Computed values

| Compound | Space group | System | measured | Theory | Remark | Result |
|---|---|---|---|---|---|---|
| Ge4S2SeTe | No. 8 | +1.5% uniaxial strain parallel to [001] | - | RPBE | doubtful: it relaxed to a cell whose proportions differ from the given one's by over 8% | directionally averaged hole effective mass (harmonic mean) 0.878 m0; strain energy per atom 0.699 meV per atom; uniaxial stress (+ tensile, − compressive) 0.561 GPa |
| NiAg3 | No. 123 | - | - | r²SCAN | doubtful | density of states within about 0.2 eV of the Fermi energy 0.516 states/eV per atom |
| cubic gallium(III) phosphide | - | - | smallest direct gap = 2.78 eV (zincblende, 300 K, at zone centre) | B3LYP | - | computed lowest direct band-gap energy E_dir 3.051 eV |
| tantalum diarsenide (TaAs2) | No. 139 | - | - | vdW-DF-C09 | doubtful | ⟨v_F⟩ 8.816 10⁵ m/s |
| Hf4AlGa | No. 125 | - | - | GGA-PBE | - | density of states within about 0.4 eV of the Fermi energy 0.967 states/eV per atom; total energy with respect to the I422-ordered phase 0.785 meV per atom |
| MgVO3 | No. 63 | - | - | PBE0 | - | net spin moment 0.20 Bohr magnetons per atom |
| CoPt2Ni | P3m1 | +3% biaxial strain in the (0001) plane, other dimensions held | - | GGA-PBEsol | - | mean nearest-neighbour distance 2.535 Å; minimum first-shell distance around Pt 2.616 Å; longest Pt bond length in the first coordination shell 2.925 Å |
| PbHgSeTe | No. 156 | - | - | LDA | - | average volume per atom 34.7 A^3/atom |
| paraelectric LN | - | - | volume = 10.29 Å³/atom (diffraction) | SevenNet-l3i5 (machine-learned potential) | - | average volume per atom 11.1 A^3/atom |
| SnBeSe2 | No. 166 | - | - | PBE+SOC | - | density of states within about 0.2 eV of the Fermi energy 0.187 states/eV per atom; ⟨v_F⟩ 5.332 10⁵ m/s |
| Ta2NbCN2 | No. 6 | biaxial ε_∥ = +1.5%, (100) plane | - | PET-OMat-S (machine-learned potential) | - | strain energy per atom 9.862 meV per atom; mean biaxial stress (tension positive) 8.364 GPa |
| MgZn3Te4 | Pmm2 | - | MgZn3Te4 (alloy, F-43m): band gap = 2.4 eV (UV-vis-NIR transmittance) | PBEsol+D3 | - | computed energy gap 1.20 eV |
| CdHgSSe | No. 156 | - | - | PBEsol+D3 | without LO-TO splitting | highest-frequency Γ mode without LO–TO splitting 283 1/cm |
| wurtzite silicon carbide | - | (10-10) biaxial strain, ε_∥ = +1.6%, ε_⊥ = 0 | unstrained SiC (2H, P63mc): band gap = 3.2 eV | revTPSS | - | computed energy gap 2.05 eV |
| Mg3ZnCd2S3Se3 | No. 8 | - | - | GLLB-SC | - | directionally averaged hole effective mass (harmonic mean) 0.517 m0 |
| WSeTe | - | sheet, under an in-plane biaxial strain of +1.2% | - | GGA-PBEsol | - | CBM depth below vacuum 3.60 eV |
| anatase-type zirconium oxide | No. 141 | lattice parameters set to SnO2 values | unstrained ZrO2 (P21/c): band gap = 5.5 eV | GW (G0W0@PBEsol) | - | computed energy gap 5.62 eV |
| Pb3HgVP4 | No. 215 | P = 8 GPa | - | GGA-PBEsol | - | cell length a 5.980 Å; ρ_calc 7.741 g/cm3; mean nearest-neighbour distance 2.461 Å; minimum first-shell distance around V 2.179 Å; longest V bond length in the first coordination shell 2.179 Å; relative volume variation -10.88 % |
| TaNbC | No. 156 | biaxial ε_∥ = -1.5%, (11-20) plane | - | GGA-PBEsol | doubtful | ⟨v_F⟩ 3.088 10⁵ m/s |
| NaCl-type lithium bromide | - | P = 1.5 GPa | LiBr (Fm-3m) at ambient pressure: volume = 20.81 Å³/atom (diffraction) | r²SCAN | - | average volume per atom 19.4 A^3/atom |
| MnRhNiPb | No. 216 | - | - | GGA-PBE | - | average volume per atom 15.7 A^3/atom |
| Bi3AsSe6 | - | sheet, uniaxial ε = +4.8% along the shortest lattice translation | - | PBE0@PBE | doubtful | ionization potential (IP) 6.64 eV |
| WMoO6 | No. 123 | P = 10 GPa | - | r²SCAN | - | average volume per atom 13.2 A^3/atom |
| VPtNi | No. 44 | - | - | GGA-PBE | doubtful: it includes the strain energy of another functional's geometry | E_f -0.41 eV per atom |